Within MACE-MPA-0+D3(BJ) (machine-learned potential), trigonal BaPbSO6 (P312) is found to have a volume per atom of 14.8 Å³ per atom.

tetragonal NbNi2In (P4/mmm) was studied in OFR2, where its volume per atom equals 14.8 Å³ per atom.

calcite CaCO3 (4 GPa) was studied in HSE, where its volume per atom equals 11.9 Å³ per atom. In the lab, CaCO3 (R-3c) at ambient pressure shows a volume of 12.25 Å³/atom (295 K, diffraction).

rhombohedral RbOsF6 (R-3m) was studied in r2SCAN+D3(BJ), where its volume per atom equals 16.1 Å³ per atom.

Within LDA, rhombohedral Ag4CaSb2 (R-3m) is found to have a volume per atom of 20.8 Å³ per atom.

Within vdW-DF3-opt1, rhombohedral Au3TaSeTe3 (R3m) is found to have a volume per atom of 29.3 Å³ per atom.

Zr2TiZn (P42/mmc) was studied in PET-MAD-S 1.6 (machine-learned potential), where its volume per atom equals 19.3 Å³ per atom.

Ag2MgGeSe2Te2 (C2) was studied in SevenNet-0 (machine-learned potential), where its volume per atom equals 29.7 Å³ per atom.

Within MACE-MPA-0 (machine-learned potential), ScMnFe3Co (R3m) is found to have a volume per atom of 13.5 Å³ per atom.

trigonal Mo2ZrCN2 (P3m1) was studied in GGA-PBEsol, where its volume per atom equals 10.6 Å³ per atom.

Within MACE-MPA-0 (machine-learned potential), cubic W6AlGe (Pm-3) is found to have a volume per atom of 15.4 Å³ per atom.

monoclinic Cu5In (C2/m) ((001)-plane biaxial strain: +3%) was studied in LDA, where its volume per atom equals 12.8 Å³ per atom.